Computed values

cobalt antimony sulfide (P2<sub>1</sub>3) was studied in DFT-r2SCAN, where its magnetization M equals 0.0 μB per atom.
Within evGW0, RbSnF3 (P21/m) is found to have a calculated band-gap energy of 6.3 eV.
lithium perrhenate (P3<sub>1</sub>21) (gap: HSE06, wavelength: 589, thickness: 500) was studied in an independent-particle absorption spectrum (r²SCAN, shifted to HSE06's gap), where its V<sub>d</sub> equals 30.5.
PdPtBr<sub>4</sub> (C2/c) was studied in DFT-HSE06, where its calculated band-gap energy equals 1.6 eV.
CrRe<sub>3</sub>B<sub>2</sub> (Cmcm) was studied in DFT-r2SCAN, where its calculated density equals 15.89 g/cm^3, its decomposition energy ΔE<sub>d</sub> (compound minus competing phases) equals 33 meV/atom, its E<sub>coh</sub> equals 6.67 eV per atom and its N(E<sub>F</sub>) equals 0.55 per eV per atom.
bismuth-IV was studied in r²SCAN+rVV10, where its calculated density equals 10.95 g/cm^3, its decomposition energy ΔE<sub>d</sub> (compound minus competing phases) equals 123 meV/atom, its E<sub>coh</sub> equals 2.42 eV per atom and its N(E<sub>F</sub>) equals 0.45 per eV per atom. Experiment gives Bi (R-3m) a cohesive energy of 207 kJ/mol, or 2.15 eV per atom (atomisation energy). Experiment gives Bi (arsenic structure, R-3m) a density of 9.75 g/cm³.
Pd3Pb2S2 (C2/m) was studied in DFT-r2SCAN, where its volume per atom equals 21 Å3/atom.
Within DFT-PBE, K<sub>2</sub>AuP (Cmcm) is found to have a volume per atom of 29 Å3/atom. As measured, it has a volume of 27.90 Å³/atom (diffraction).